Calculated properties

With DFT (PBEsol), we obtain for tetragonal PuOs2Si2 in I4/mmm an a of 4.081 Å, a lattice constant c of 9.840 Å, a crystallographic density D_x of 13.79 g/cc, a nearest-neighbor distance averaged over all atoms of 2.535 Å and a separation of the closest pair of atoms of 2.385 Å.
Calculations on a sheet of SnZnSe2 in P63mc (1 layer) with DFT-LDA yield a theoretical VBM–CBM gap of 1.3 eV.
With vdW-DF-C09, we obtain for the (110) surface of tetragonal AgBSe2 in I-42d (10.0-Å-thick slab) an electron affinity (EA) of 3.7 eV.
With HSE12s, we obtain for the (110) surface of tetragonal MoCu5 in P4/mmm (7.2-Å-thick slab) a theoretical VBM–CBM gap of 0.0 eV.
With HSE06 hybrid DFT, we obtain for a sheet of Bi3InSb2Te9 (remark: doubtful) an electron affinity (EA) of 4.4 eV.
Calculations on Li2MgTiO4 in I-4m2 with r²SCAN+D3(BJ)-ATM (remark: doubtful) yield a hole effective mass (harmonic mean over directions) of 1.465 m_e.
Calculations on monoclinic BaPtAuBi2 in P2_1/m with r²SCAN+SOC (remark: doubtful: it includes the strain energy of another functional's geometry) yield an E_form of -0.6 eV per atom.
Calculations on neutral Ti_Si (next to 2 Si, 4 Ta and 2 V) in monoclinic TiTa2VSi8 in C2 (36-site supercell) with MS0 yield a N(E) within ~0.4 eV of E_F of 0.416 states/eV per atom.
Calculations on the (11-20) surface of hexagonal ScVB4 in P6/mmm (4.5-Å-thick slab) with HSE06 hybrid DFT yield a theoretical VBM–CBM gap of 0.0 eV.
Calculations on the (10-10) surface of hexagonal Nb (columbium) in P6_3/mmc (4.7-Å-thick slab) with DFT (PBEsol) yield a N(E) within ~0.2 eV of E_F of 1.706 states/eV per atom.
With r2SCAN meta-GGA, we obtain for Ag_Ir in orthorhombic CaIrPtSi2 in Cmme (on 1 of 6 sublattice sites) (remark: doubtful) an energy of substitution of 2.2 eV.
Calculations on monoclinic SrSnSeS in Cm with PET-OMAD-S (machine-learned potential) yield a max. Γ phonon freq. (computed cell) of 228.9 cm⁻¹.
Calculations on tetragonal CaMg4Sn3 in P4/mmm with HSE12s yield a N(E) within ~0.4 eV of E_F of 0.177 states/eV per atom.
With r2SCAN meta-GGA, we obtain for hexagonal CaCu2Si in P6_3/mmc an a of 4.063 Å and a lattice constant c of 9.921 Å.
With MGGAC, we obtain for the (100) surface of PdZrAs2 in P4/nmm (9.7 Å film) a workfunction of 4.6 eV.
Calculations on the (010) surface of orthorhombic Sc2Ga3AlN6 in Cmmm (12.8-Å-thick slab) with r2SCAN meta-GGA yield a surface energy of 0.9 J m-2.
With PBEsol+D3(BJ), we obtain for a neutral Se-on-Te antisite (site 4 of 5) in InSb3SeTe5 in R3m (40-atom cell) a N(E) within ~0.4 eV of E_F of 0.176 states/eV per atom.
Calculations on neutral Sn_S (next to 3 In and 1 Sn) in rhombohedral MnSnIn4S8 in R3m (pure-element reservoirs, 28-atom supercell) with HSE06 hybrid DFT (remark: not the ground state; doubtful: it includes the strain energy of another functional's geometry) yield an E_form of 1.7 eV.
With r2SCAN meta-GGA, we obtain for In_Ge (4-fold site) in orthorhombic La2AgZn4Ge3 in C222 (on 1 of 9 sublattice sites) an energy of substitution of 0.0 eV.
With HSE06 hybrid DFT, we obtain for the (010) surface of La6Co2N in C2/m (7.7 Å film) a theoretical VBM–CBM gap of 0.0 eV.
With r2SCAN meta-GGA, we obtain for the (110) surface of tetragonal TiNbCN in I4_1md (7.7-Å-thick slab) a workfunction of 3.4 eV.
Calculations on tetragonal MnAgIn2S4 in I-42m with r2SCAN meta-GGA yield a total magnetic moment per atom of 0.5 μ_B/atom.
With DFT (PBEsol), we obtain for hexagonal Mo4GaGeC2 in P-6m2 a volume of 13 Å³ per atom.
Calculations on K2Hg2AsSb in P3m1 with PET-OMat-S (machine-learned potential) yield a volume of 34 Å³ per atom.
With HSE06 hybrid DFT, we obtain for S substituting for Br in K2PtBr4 in P4/mmm (1 in 16) an a of 7.494 Å, a lattice constant c of 4.387 Å, a mean dopant–nearest-neighbour distance of 2.209 Å and a relative change in volume per atom of -0.352 %.
Calculations on AuBe5-type UPt5 with r²SCAN-L yield a N(E) within ~0.4 eV of E_F of 1.321 states/eV per atom, a DOS spin polarization near E_F of 63.16 % and a maximum site-projected spin moment of 1.082 μ_B.
Calculations on cubic perovskite strontium metasilicate with r2SCAN meta-GGA yield a volume of 10 Å³ per atom. In experiments on SrSiO3 (C2/c), the volume is 14.92 Å³/atom (293 K, diffraction).
Calculations on hexagonal Ag4Zn3 in P6/mmm with TM yield a N(E) within ~0.4 eV of E_F of 0.332 states/eV per atom.
With HISS, we obtain for the (010) surface of orthorhombic Mg2GeO4 (magnesium orthogermanate) in Pbam (4.5-Å-thick slab) an electron affinity (EA) of 2.1 eV.
Calculations on tetragonal Ir12CoRu2 in I4/m with PET-OMat-S (machine-learned potential) yield a Debye temperature from elastic constants of 438.0 K.
Calculations on the (010) surface of monoclinic CsHgFCl2 in P2_1/m (4.5-Å-thick slab) with sX-LDA (remark: doubtful: the cells may differ in a second way, such as a distortion that only some of them made, so their differences needn't come from the stated change) yield a theoretical VBM–CBM gap of 4.7 eV.
With HISS, we obtain for monoclinic La2Pt8P in Cm a N(E) within ~0.4 eV of E_F of 0.334 states/eV per atom.